Crystal; Space group; Case; measured; Method; Remark; Highest-frequency Γ mode without LO–TO splitting [cm^-1]
CsCl-type RuSi; Pm-3m; -; -; PET-OMAD-S (machine-learned potential); without LO-TO splitting; 241
AlGaCu2O4; No. 164; -; -; PBE; without LO-TO splitting; 747
cubic lead titanate; -; -; PbTiO3 (tetragonal, P4mm): highest zone-centre phonon 794 cm⁻¹ (single crystal, A1(LO3) mode, Raman); CHGNet 0.3.0 (machine-learned potential); without LO-TO splitting; 392
CuNi2Mn; No. 65; -; -; MACE-MPA-0 (machine-learned potential); "not the ground state; without LO-TO splitting"; 263
SnGeSe2; No. 166; -; -; PET-OMat-S (machine-learned potential); without LO-TO splitting; 150
wurtzite gallium arsenide; -; +1.5% uniaxial strain along [0001], other dimensions held; GaAs (P63mc): highest zone-centre phonon 267 cm⁻¹ (nanostructure, Raman scattering at room temperature); GFN1-xTB (tight binding); without LO-TO splitting; 212
NiFeSi4; No. 123; -; -; r²SCAN; without LO-TO splitting; 404
hexagonal diamond Si; P63/mmc; -2.25% biaxial strain in the (0001) plane, other dimensions held; unstrained Si (4-layer polytype, P63/mmc): highest zone-centre phonon 516 cm⁻¹ (powder, Raman at room temperature); r²SCAN; without LO-TO splitting; 538
GaCu2ScO4; No. 12; -; -; SevenNet-l3i5+D3(BJ) (machine-learned potential); without LO-TO splitting; 685
Ga3AlP4; No. 215; on the lattice of AlIn3P4; -; PET-OMat-S (machine-learned potential); without LO-TO splitting; 328
ZrGa2-type Al2Ti; -; -3.6% biaxial strain in the (001) plane; -; PBEsol; without LO-TO splitting; 391
titanium orthosilicate (TiSiO4); No. 3; -; -; rigid-ion Morse (force field); without LO-TO splitting; 1028